Computed values

HSE gives WTaGe₂Si₂ (space group C2/m) a density of states within about 0.2 eV of the Fermi energy of 0.207 states/eV per atom.
GGA-PBEsol gives famatinite Ga₃InAs₄ (under an applied pressure of 6 GPa) (remark: without LO-TO splitting) a highest phonon wavenumber at q = 0 (without LO–TO splitting) of 295 cm⁻¹.
PBEsol+DMFT predicts that Ta5Ru3 (space group Cmmm) has a largest persistent d-electron local moment in the paramagnet of 0.101 Bohr magnetons, a largest instantaneous d-electron local moment of 1.502 Bohr magnetons and a m*/m_band of 1.083.
LDA gives InAu₃Zr₄ (space group P4/mmm) an average volume per atom of 18.9 Å^3/atom.
SCAN+rVV10 predicts that GaCuTeS (space group Cc) has a theoretical bandgap of 0.84 eV.
HSE12 predicts that Pb2SnSTe2 (space group Imm2) has an average volume per atom of 31.2 Å^3/atom.
GGA-PBEsol predicts that CrWV₂Ta₂ (space group P4mm) has an average volume per atom of 14.7 Å^3/atom.
GGA-PBEsol predicts that Li₃FrS₂ (space group P3̄m1) has an average volume per atom of 32.2 Å^3/atom.
GGA-PBEsol predicts that GeSi3 (space group P2/m) (-1.5% biaxial strain in the (010) plane, other dimensions held) (remark: without LO-TO splitting) has a highest phonon wavenumber at q = 0 (without LO–TO splitting) of 511 cm⁻¹. In experiments on Si0.75Ge0.25 (diamond-type random alloy, Fd-3m), the highest zone-centre phonon is 502 cm⁻¹ (film, 300 K, Raman scattering).
HSEsol gives SnV₂ (space group I4/mmm) a density of states within about 0.2 eV of the Fermi energy of 0.434 states/eV per atom and an average Fermi velocity of 4.892 10⁵ m/s.
MACE-MPA-0 (machine-learned potential) predicts that Zn₃HgS₄ (space group Cm) (under an applied pressure of 1 GPa) has a frequency of the lowest Γ-point optical mode (negative values denote imaginary frequencies) of 36.96 cm⁻¹.
GGA-PBEsol predicts that Mg4LaCd (space group P4/mmm) has a formation enthalpy of -0.08 eV per atom.
HSE predicts that Co₄ZrHf (space group F4̄3m) has a bulk modulus B0 of 204 GPa.
GFN1-xTB (tight binding) predicts that molybdenum triselenide (space group Im3̄) has an average volume per atom of 21.3 Å^3/atom.
mBEEF gives RhRuSr₂Si₂ (space group P4̄m2) (remark: doubtful: it includes the strain energy of another functional's geometry) a formation enthalpy of -0.68 eV per atom.
r²SCAN predicts that HfNi2Si2 (space group I4/mmm) has a density of states within about 0.2 eV of the Fermi energy of 0.495 states/eV per atom.